Computed values

r²SCAN+U predicts that BaLaMnO4 in I4mm has a bulk modulus K of 118 GPa.

r²SCAN+rVV10 gives YSrBa2Se4 in P2/m a bulk modulus K of 52 GPa.

r²SCAN+U predicts that Mg2FePtO6 in R3 has a bulk modulus K of 168 GPa.

DFT (r2SCAN) predicts that γ-BeCu has a bulk modulus K of 156 GPa.

DFT (r2SCAN) gives Ru2MoMg in P4/mmm a bulk modulus K of 183 GPa.

DFT (r2SCAN) predicts that AlNi8Zr3 in R3m has a bulk modulus K of 181 GPa.

r²SCAN+U predicts that SnScCo2O6 in R3 has a bulk modulus K of 186 GPa.

DFT (r2SCAN) predicts that Ba2CuGe2O7 in P-421m has a bulk modulus K of 83 GPa.

DFT (r2SCAN) predicts that L12 ytterbium trialuminide has a bulk modulus K of 76 GPa. Experiment gives it a bulk modulus of 65.2 GPa (powder, 295 K, synchrotron X-ray diffraction in a diamond anvil cell to 40 GPa).

DFT (r2SCAN) gives Pt2Pd3Mn3 in Cmmm a bulk modulus K of 167 GPa.

r²SCAN+rVV10 predicts that BiZnCa2Sb in Cmc21 has a bulk modulus K of 41 GPa.

r²SCAN+rVV10 gives C8H10O8P2U in P21/c a bulk modulus K of 20 GPa.

DFT (r2SCAN) gives Yb2Ga in Pnma a bulk modulus K of 37 GPa.

DFT (r2SCAN) gives GaTaO4 (gallium orthotantalate) in C2/m a bulk modulus K of 198 GPa.

DFT (r2SCAN) gives Ca5Co2N6 in C2/c a bulk modulus K of 97 GPa.

DFT (r2SCAN) predicts that Ga2Pt2Ni3 in C2/m has a bulk modulus K of 192 GPa.

DFT (r2SCAN) predicts that MnTa3 in P4/mmm has a bulk modulus K of 221 GPa.

DFT (r2SCAN) predicts that Ag2Mg5La in Immm has a bulk modulus K of 49 GPa.

DFT (r2SCAN) gives half-Heusler PdYSb a bulk modulus K of 96 GPa.

DFT (r2SCAN) predicts that Cu2LiO2 in Pnma has a bulk modulus K of 101 GPa.

DFT (r2SCAN) predicts that Zn2GeSe4 in I-4 has a bulk modulus K of 45 GPa.

DFT (r2SCAN) predicts that InPdRh2B in P4/mmm has a bulk modulus K of 197 GPa.

DFT (r2SCAN) predicts that SnInIr2Sr in P4/nmm has a bulk modulus K of 112 GPa.

DFT (r2SCAN) predicts that Ba2Pd2In in C2/c has a bulk modulus K of 46 GPa.